C1 N1 Ti1 W1 [R3m], at 12 GPa by WC -> mean density of states in a window of roughly ±0.2 eV centred on EF 0.329 states/eV per atom, average vF 6.441 10⁵ m/s
Co1 Er1 Ga5 [P4/mmm] by MACE-MPA-0 (machine-learned potential) -> formation energy per atom -0.47 eV per atom
WC-type molybdenum monocarbide, -1% uniaxial strain along [0001] by MACE-MPA-0 (machine-learned potential) -> cell volume per atom 10.2 Å³/atom
Cd4Hg2STe5 [P3m1] by MACE-MPA-0 (machine-learned potential) -> K0 34 GPa
Ge1 Si1 W1 [I4mm] by r2SCAN+SOC -> mean density of states in a window of roughly ±0.2 eV centred on EF 0.100 states/eV per atom
CdNi2Br6, sheet, +1% uniaxial strain in its plane, at right angles to a shortest lattice vector by LDA -> E_vac − E_VBM 6.00 eV
titanium nitride by rSCAN -> cell volume per atom 9.5 Å³/atom; vs experiment: volume 9.49 Å³/atom (diffraction)
Co1 Mn1 S2 [R-3m] by LDA -> mean density of states in a window of roughly ±0.2 eV centred on EF 0.787 states/eV per atom, average vF 2.944 10⁵ m/s, spin polarization P close to the Fermi level -44.82 %, maximum spin magnetic moment on a single atom 3.640 μB
SrInGe [Pnma] by PBEsol -> unit-cell parameter a 7.510 Å, unit-cell parameter b 4.468 Å, cell length c 9.360 Å, volumetric mass density 5.817 g/cm³, mean nearest-neighbour (NN) spacing 2.947 Å, min. Sr–1NN distance 3.218 Å
Al1 Tb3 [Pm-3m], -2% uniaxial strain along [111] by PBE -> cell volume per atom 26.3 Å³/atom
lead fluoride [Fm-3m] by HSE06@PBE -> calculated Eg^dir 5.893 eV; vs experiment: band gap 5.0 eV (CaF2 type, approximate)
wurtzite GaN [P63mc] by PBE -> K0 171 GPa; vs experiment: bulk modulus 207 GPa (wurtzite, single crystal, X-ray diffraction)
Cu2FeSiTe4 [Fmm2], +1.6% biaxial strain in the (001) plane, other dimensions held by PBE+U -> net magnetization 0.00 μB/atom
Pt1 Si4 Ta3 [Pm], +2% biaxial strain in the (001) plane, other dimensions held by MACE-MPA-0 (machine-learned potential) (remark: doubtful: it relaxed to a cell whose proportions differ from the given one's by over 8%) -> strain energy per atom 15.14 meV/atom, half-trace of the in-plane stress tensor (compression negative) 7.345 GPa
CoNi4Si10 [C2/m], +1% biaxial strain in the (001) plane by r²SCAN -> mean density of states in a window of roughly ±0.4 eV centred on EF 0.190 states/eV per atom
Cd3 S3 Se2 Zn2 [R3m], -4.5% uniaxial strain along [1-100], other dimensions held by PBEsol -> reciprocal of the direction-averaged inverse hole effective mass 0.261 mₑ, strain energy per atom 15.73 meV/atom, longitudinal stress in uniaxial tension (+) or compression (−) -4.488 GPa
C3 Pb1 Si3 Sn1 [P3m1] by LDA (remark: doubtful: the k-mesh, or the interpolation on it, may be too coarse) -> mean density of states in a window of roughly ±0.2 eV centred on EF 0.220 states/eV per atom
Ge2 Sb1 Sc1 Te5 [P3m1] by r²SCAN (remark: doubtful: it includes the strain energy of another functional's geometry) -> formation energy per atom -0.42 eV per atom
potassium hexahydridoplatinate [Fm-3m], -1.2% biaxial strain in the (110) plane by PET-OMat-S (machine-learned potential) -> cell volume per atom 15.1 Å³/atom
Fe1 Ti1 [Pm-3m] by PW91 -> average vF 4.079 10⁵ m/s, Drude ħω_p (rms average over x, y and z) 3.697 eV, ρ × λ (directional average) 19.77 10⁻¹⁶ Ω m²
B1 Ga1 N1 P1 [P3m1] by PET-OMat-S (machine-learned potential) -> minimum optical phonon frequency ω_min at the Γ point (imaginary modes negative) 153.8 1/cm
B2 nickel monoaluminide [Pm-3m], +2.4% uniaxial strain along [001] by MACE-MPA-0 (machine-learned potential) -> strain energy per atom 1.673 meV/atom, longitudinal stress in uniaxial tension (+) or compression (−) 1.728 GPa
In2GeSiO7 [Cm], +0.75% uniaxial strain along [100] by PBEsol (remark: doubtful) -> reciprocal of the direction-averaged inverse hole effective mass 2.314 mₑ
Nb2 S3 Se1 [P3m1] by rev-vdW-DF2 -> cell volume per atom 20.0 Å³/atom
Au2 Cu1 Sn1 [P21/m] by r2SCAN+D3(BJ) (remark: doubtful: it includes the strain energy of another functional's geometry) -> formation energy per atom -0.01 eV per atom
Nb1 Si8 Ti4 Zr3 [Pmm2], +1.6% biaxial strain in the (001) plane by revPBE -> mean density of states in a window of roughly ±0.4 eV centred on EF 0.578 states/eV per atom
Ca1 Ir1 O6 Sc1 Sr1 [F-43m] by LAK -> calculated E_gap 0.00 eV
Si5 Sn3 [R3m] by PET-OMat-S (machine-learned potential) -> isotropic shear modulus μ (Hill approximation) 38.05 GPa, E_VRH 93.96 GPa, C11 113.7 GPa, C12 34.87 GPa, C13 26.81 GPa, C33 127.4 GPa
Al1 Cu3 Pt1 [R3m] by PET-OMat-S (machine-learned potential) -> formation energy per atom -0.12 eV per atom
Al2 Ga1 Ge1 Sr2 [Pmm2], -0.75% biaxial strain in the (100) plane by PET-OMat-S (machine-learned potential) -> strain energy per atom 0.957 meV/atom, half-trace of the in-plane stress tensor (compression negative) -0.768 GPa
CdI2-type silicon disulfide by PET-OMAD-S+D3(BJ) (machine-learned potential) -> formation energy per atom -0.82 eV per atom; vs experiment: SiS2 (Ibam): formation enthalpy -250 kJ/mol (298 K, thermochemical tables)
Li2 Nb1 O6 Ta1 [R-3] by TPSS (remark: doubtful: it includes the strain energy of another functional's geometry) -> formation energy per atom -2.65 eV per atom